Calculated properties

Measurements on unstrained IrO2 (rutile, P42/mnm) find a resistivity of 28 μΩ cm (single crystal, in the basal plane, 300 K, resistivity) and a resistivity of 49 μΩ cm (single crystal, along c, 300 K, resistivity). Calculations on rutile iridium(IV) oxide (-3% uniaxial strain parallel to [001]) with DFT-PBEsol yield a resistivity from phonons at 300 K (in the basal plane) of 7.069 μΩ cm, a resistivity from phonons at 300 K (along c) of 13.19 μΩ cm, an electron-phonon coupling constant λ of 0.164 and an electrons' mean free path at 300 K of 15.29 nm.

Calculations on RhLaGe (I4$_{1}$md, #109) with DFT-r2SCAN yield a resistivity from phonons at 300 K (in the basal plane) of 189.3 μΩ cm, a resistivity from phonons at 300 K (along c) of 138.0 μΩ cm, an electron-phonon coupling constant λ of 1.295 and an electrons' mean free path at 300 K of 2.486 nm.

Calculations on Zr2PdGa (P4/mmm) with DFT-r2SCAN yield a resistivity from phonons at 300 K (in the basal plane) of 26.40 μΩ cm, a resistivity from phonons at 300 K (along c) of 39.96 μΩ cm, an electron-phonon coupling constant λ of 0.452 and an electrons' mean free path at 300 K of 5.363 nm.

With DFT-r2SCAN, we obtain for Ta4AuC2S (P-6m2) a resistivity from phonons at 300 K (in the basal plane) of 30.95 μΩ cm, a resistivity from phonons at 300 K (along c) of 79.88 μΩ cm, an electron-phonon coupling constant λ of 0.480 and an electrons' mean free path at 300 K of 5.008 nm.

Calculations on Pt3Li2 (P-3m1) with DFT-r2SCAN yield a resistivity from phonons at 300 K (in the basal plane) of 3.398 μΩ cm, a resistivity from phonons at 300 K (along c) of 223.7 μΩ cm, an electron-phonon coupling constant λ of 0.279 and an electrons' mean free path at 300 K of 20.50 nm.

With DFT-PBEsol, we obtain for CuRu$_{2}$ (I4/mmm, #139) a resistivity from phonons at 300 K (in the basal plane) of 5.735 μΩ cm, a resistivity from phonons at 300 K (along c) of 10.57 μΩ cm and an electrons' mean free path at 300 K of 11.00 nm.

With DFT-r2SCAN, we obtain for W$_{3}$V$_{2}$TaC$_{3}$ (P3m1, #156) (same cell size and shape as TaNb$_{2}$W$_{3}$C$_{3}$) a resistivity from phonons at 300 K (in the basal plane) of 20.82 μΩ cm, a resistivity from phonons at 300 K (along c) of 24.54 μΩ cm, an electron-phonon coupling constant λ of 0.400 and an electrons' mean free path at 300 K of 5.846 nm.

Experimentally, Ta2Ge (phase not stated) has a resistivity of 330 μΩ cm (298 K). With DFT-PBEsol, we obtain for Ta$_{2}$Ge (I4/mcm, #140) a resistivity from phonons at 300 K (in the basal plane) of 65.33 μΩ cm, a resistivity from phonons at 300 K (along c) of 41.99 μΩ cm, an electron-phonon coupling constant λ of 0.584 and an electrons' mean free path at 300 K of 3.150 nm.

With DFT-PBEsol, we obtain for AgAu (I4$_{1}$/amd, #141) a resistivity from phonons at 300 K (in the basal plane) of 2.712 μΩ cm, a resistivity from phonons at 300 K (along c) of 2.176 μΩ cm, an electron-phonon coupling constant λ of 0.149 and an electrons' mean free path at 300 K of 38.06 nm.

With DFT-r2SCAN, we obtain for AgCdBaGe$_{2}$ (I-4m2, #119) a resistivity from phonons at 300 K (in the basal plane) of 20.91 μΩ cm, a resistivity from phonons at 300 K (along c) of 20.68 μΩ cm, an electron-phonon coupling constant λ of 0.348 and an electrons' mean free path at 300 K of 11.06 nm.

With DFT-r2SCAN, we obtain for NiZnYGe$_{2}$ (I-4m2, #119) a resistivity from phonons at 300 K (in the basal plane) of 15.93 μΩ cm, a resistivity from phonons at 300 K (along c) of 22.18 μΩ cm, an electron-phonon coupling constant λ of 0.247 and an electrons' mean free path at 300 K of 12.52 nm.

Calculations on ZnCo$_{2}$TiGe$_{2}$ (P-3m1, #164) (same cell size and shape as ScCo$_{2}$ZnGe$_{2}$) with DFT-PBEsol yield a resistivity from phonons at 300 K (in the basal plane) of 47.40 μΩ cm, a resistivity from phonons at 300 K (along c) of 46.56 μΩ cm, an electron-phonon coupling constant λ of 0.459 and an electrons' mean free path at 300 K of 3.445 nm.

Calculations on Nb$_{5}$TaN$_{6}$ (P-6m2, #187) with DFT-r2SCAN yield a resistivity from phonons at 300 K (in the basal plane) of 21.45 μΩ cm, a resistivity from phonons at 300 K (along c) of 21.27 μΩ cm, an electron-phonon coupling constant λ of 0.193 and an electrons' mean free path at 300 K of 13.95 nm.

Calculations on PtAl3 (P-3m1) (on the lattice of CuAl3) with DFT-PBEsol yield a resistivity from phonons at 300 K (in the basal plane) of 8.253 μΩ cm, a resistivity from phonons at 300 K (along c) of 5.968 μΩ cm, an electron-phonon coupling constant λ of 0.432 and an electrons' mean free path at 300 K of 12.67 nm.

With DFT-r2SCAN, we obtain for Nb$_{3}$TaC$_{3}$ (R3m, #160) (remark: doubtful) a resistivity from phonons at 300 K (in the basal plane) of 81.33 μΩ cm, a resistivity from phonons at 300 K (along c) of 129.5 μΩ cm, an electron-phonon coupling constant λ of 0.468 and an electrons' mean free path at 300 K of 5.389 nm.

With DFT-r2SCAN, we obtain for Nb$_{3}$B$_{2}$ (P4/mbm, #127) (same cell size and shape as V$_{3}$B$_{2}$) a resistivity from phonons at 300 K (in the basal plane) of 6.357 μΩ cm, a resistivity from phonons at 300 K (along c) of 3.900 μΩ cm, an electron-phonon coupling constant λ of 0.218 and an electrons' mean free path at 300 K of 21.89 nm.

With DFT-PBEsol, we obtain for Si$_{3}$C (P-4m2, #115) (under biaxial strain of +1.6% in the (001) plane, other dimensions fixed) (remark: doubtful) a resistivity from phonons at 300 K (in the basal plane) of 45.73 μΩ cm, a resistivity from phonons at 300 K (along c) of 82.53 μΩ cm, an electron-phonon coupling constant λ of 0.149 and an electrons' mean free path at 300 K of 14.84 nm.

With DFT-r2SCAN, we obtain for Ga$_{3}$ZnZr$_{2}$ (R-3m, #166) a resistivity from phonons at 300 K (in the basal plane) of 29.03 μΩ cm, a resistivity from phonons at 300 K (along c) of 33.77 μΩ cm, an electron-phonon coupling constant λ of 0.166 and an electrons' mean free path at 300 K of 8.002 nm.

Calculations on HfSc$_{4}$Mg$_{3}$ (P4/mmm, #123) with DFT-r2SCAN yield a resistivity from phonons at 300 K (in the basal plane) of 35.61 μΩ cm, a resistivity from phonons at 300 K (along c) of 125.3 μΩ cm, an electron-phonon coupling constant λ of 0.429 and an electrons' mean free path at 300 K of 5.141 nm.

With DFT-r2SCAN, we obtain for Mo$_{2}$SrSi$_{2}$C (P4/mmm, #123) a resistivity from phonons at 300 K (in the basal plane) of 30.53 μΩ cm, a resistivity from phonons at 300 K (along c) of 103.9 μΩ cm, an electron-phonon coupling constant λ of 0.459 and an electrons' mean free path at 300 K of 5.007 nm.

Calculations on Sc2Zr2Cd (I4/mmm) with DFT-r2SCAN yield a resistivity from phonons at 300 K (in the basal plane) of 53.73 μΩ cm, a resistivity from phonons at 300 K (along c) of 199.9 μΩ cm, an electron-phonon coupling constant λ of 0.610 and an electrons' mean free path at 300 K of 3.148 nm.

Calculations on SnCu$_{3}$Ca$_{2}$ (R-3m, #166) (same cell size and shape as Ca$_{2}$Pt$_{3}$Sn) with DFT-PBEsol yield a resistivity from phonons at 300 K (in the basal plane) of 26.44 μΩ cm, a resistivity from phonons at 300 K (along c) of 17.46 μΩ cm, an electron-phonon coupling constant λ of 0.404 and an electrons' mean free path at 300 K of 7.273 nm.

Calculations on ZnTi (P4/mmm, #123) with DFT-PBEsol yield a resistivity from phonons at 300 K (in the basal plane) of 16.23 μΩ cm, a resistivity from phonons at 300 K (along c) of 28.01 μΩ cm, an electron-phonon coupling constant λ of 0.403 and an electrons' mean free path at 300 K of 4.724 nm.

Calculations on CuAg$_{2}$W (P4/mmm, #123) with DFT-PBEsol (remark: doubtful) yield a resistivity from phonons at 300 K (in the basal plane) of 13.35 μΩ cm, a resistivity from phonons at 300 K (along c) of 27.00 μΩ cm, an electron-phonon coupling constant λ of 0.490 and an electrons' mean free path at 300 K of 8.141 nm.

Calculations on TiS (P63/mmc) with DFT-PBEsol (remark: doubtful: two programs disagree under PBEsol) yield a resistivity from phonons at 300 K (in the basal plane) of 36.97 μΩ cm.

With DFT-PBEsol, we obtain for NiMoSi$_{2}$ (P4/nmm, #129) (remark: doubtful) a resistivity from phonons at 300 K (in the basal plane) of 34.20 μΩ cm, a resistivity from phonons at 300 K (along c) of 31.06 μΩ cm, an electron-phonon coupling constant λ of 0.093 and an electrons' mean free path at 300 K of 14.82 nm.

With DFT-r2SCAN, we obtain for TiTaRu4Al2 (P4/mmm) a resistivity from phonons at 300 K (in the basal plane) of 21.35 μΩ cm, a resistivity from phonons at 300 K (along c) of 22.19 μΩ cm, an electron-phonon coupling constant λ of 0.286 and an electrons' mean free path at 300 K of 7.093 nm.

Calculations on PdTaSi (P-62m, #189) (same cell size and shape as ZrPdSi) with DFT-PBEsol (remark: doubtful) yield a resistivity from phonons at 300 K (in the basal plane) of 469.0 μΩ cm, a resistivity from phonons at 300 K (along c) of 293.9 μΩ cm, an electron-phonon coupling constant λ of 2.930 and an electrons' mean free path at 300 K of 0.721 nm.

With DFT-r2SCAN, we obtain for CoPtW2P4 (P-3m1) (on the lattice of CoNiW2P4) a resistivity from phonons at 300 K (in the basal plane) of 26.30 μΩ cm, a resistivity from phonons at 300 K (along c) of 54.83 μΩ cm, an electron-phonon coupling constant λ of 0.452 and an electrons' mean free path at 300 K of 6.409 nm.

With DFT-PBEsol, we obtain for B8 aluminium arsenide a resistivity from phonons at 300 K (in the basal plane) of 37.94 μΩ cm, a resistivity from phonons at 300 K (along c) of 31.05 μΩ cm, an electron-phonon coupling constant λ of 0.435 and an electrons' mean free path at 300 K of 8.171 nm.

Calculations on Au$_{4}$Pt$_{2}$Ba (I4/mmm, #139) with DFT-r2SCAN yield a resistivity from phonons at 300 K (in the basal plane) of 22.72 μΩ cm, a resistivity from phonons at 300 K (along c) of 63.80 μΩ cm, an electron-phonon coupling constant λ of 0.358 and an electrons' mean free path at 300 K of 8.639 nm.

With DFT-PBEsol, we obtain for Zr4CdSiC2 (P-6m2) (on the lattice of Zr4InSiC2) a resistivity from phonons at 300 K (in the basal plane) of 36.02 μΩ cm, a resistivity from phonons at 300 K (along c) of 245.0 μΩ cm, an electron-phonon coupling constant λ of 0.645 and an electrons' mean free path at 300 K of 4.088 nm.